We ran Stillinger-Weber (force field) on trigonal Cd3HgSe2Te2 in No. 156 and found that its volume is 31 Å³/atom.

We ran GGA-PBE on trigonal Y2Au2SnGe in No. 156 (1 + 1 superlattice) and found that its volume is 23 Å³/atom.

We ran LDA on trigonal TaWC2 in No. 156 and found that its volume is 13 Å³/atom.

We ran LDA on trigonal ZnCdHg4S2Te4 in No. 156 (1 + 1 superlattice) and found that its volume is 29 Å³/atom.

We ran GGA-PBEsol on tetragonal Pt2NiPdSi2 in No. 115 (2 + 2 superlattice) and found that its volume is 15 Å³/atom.

When Ta3Nb3C2N4 in Pmm2 (1 + 1 superlattice) is calculated with PET-OMat-S (machine-learned potential), the volume is 11 Å³/atom.

We ran SevenNet-0 (machine-learned potential) on tetragonal CdAlGaS4 in No. 82 (1 + 1 superlattice) and found that its volume is 24 Å³/atom.

Measurements on Au (Fm-3m) find a volume of 16.96 Å³/atom (diffraction). We ran rSCAN on Au in Fm-3m and found that its volume is 18 Å³/atom.

When Ni2GeAl in P4/mmm is calculated with MACE-MPA-0 (machine-learned potential) (remark: doubtful: it relaxed to a cell whose proportions differ from the given one's by over 8%), the volume is 12 Å³/atom.

When monoclinic HfZrO4 in No. 7 (1 + 1 superlattice) is calculated with GGA-PBEsol, the volume is 11 Å³/atom.

We ran MACE-MPA-0 (machine-learned potential) on hexagonal TaNbN2 in No. 187 and found that its volume is 11 Å³/atom.

When trigonal Al3AsSb2 in No. 156 is calculated with GGA-PBE (remark: doubtful), the volume is 28 Å³/atom.

When ZnSnSbAs in I212121 (1 + 1 superlattice) is calculated with r²SCAN, the volume is 28 Å³/atom.

In experiments on GaInO3 (P63/mmc), the volume is 11.42 Å³/atom (diffraction). We ran SevenNet-l3i5 (machine-learned potential) on GaInO3 in Cm and found that its volume is 12 Å³/atom.

We ran GGA-PBEsol on CuAgIn2S4 in P-4m2 (2 + 2 superlattice) and found that its volume is 22 Å³/atom.

When KLaBi in Imm2 is calculated with GGA-PBEsol, the volume is 36 Å³/atom.

We ran MACE-MPA-0 (machine-learned potential) on tetragonal MoGeSi in No. 107 and found that its volume is 14 Å³/atom.

Experimentally, Li2SrTa2O7 (I4/mmm) has a volume of 11.83 Å³/atom (diffraction). When layered perovskite Li2SrTa2O7 in No. 139 is calculated with SevenNet-0 (machine-learned potential), the volume is 12 Å³/atom.

When monoclinic Ti2SSe2Te in No. 6 is calculated with LDA, the volume is 22 Å³/atom.

We ran r²SCAN on HfZr3C4 in Cmmm and found that its volume is 13 Å³/atom.

When trigonal GeSi3 in No. 156 is calculated with MACE-MPA-0 (machine-learned potential), the volume is 21 Å³/atom.

When orthorhombic HfV2TiSi8 in No. 38 is calculated with SevenNet-l3i5 (machine-learned potential), the volume is 14 Å³/atom.

When Zr2TaNbC2N2 in Pc (2 + 2 superlattice) is calculated with PET-OMat-S (machine-learned potential), the volume is 12 Å³/atom.

When trigonal Pt2SSeTe2 in No. 156 is calculated with PBE+D3(BJ), the volume is 21 Å³/atom.

When In2Al2PNSb2 in P3m1 (2 + 2 superlattice) is calculated with SevenNet-0 (machine-learned potential), the volume is 25 Å³/atom.

We ran EAM (force field) on tetragonal CoCu in No. 129 (2 + 2 superlattice) and found that its volume is 12 Å³/atom.

We ran rigid-ion Morse (force field) on Ba2ZrSnO6 in P4/mmm and found that its volume is 14 Å³/atom.

As measured, WO3 (P21/c) has a volume of 13.22 Å³/atom (diffraction). We ran GGA-PBEsol on WO3 in R-3c and found that its volume is 13 Å³/atom.

We ran PBE+D3(BJ) on trigonal NaCuIn2I8 in No. 156 (1 + 1 superlattice) and found that its volume is 33 Å³/atom.

When orthorhombic BaSrZrSnO6 in No. 25 (2 + 2 superlattice) is calculated with MACE-MPA-0 (machine-learned potential), the volume is 15 Å³/atom.

We ran GGA-PBEsol on trigonal Ge2NbSiC2Sn2 in No. 156 (2 + 2 superlattice) and found that its volume is 19 Å³/atom.

In experiments on Cs2WCl6 (Fm-3m), the volume is 29.87 Å³/atom (293 K, diffraction). When vacancy-ordered double perovskite Cs2WCl6 in Fm-3m is calculated with MACE-MPA-0 (machine-learned potential), the volume is 34 Å³/atom.